Computed values

formula	symmetry	theory	volume [Å³/atom]	observed
hexagonal FeSe	P63/mmc	SevenNet-0 (machine-learned potential)	15.8	volume 17.06 Å³/atom (diffraction)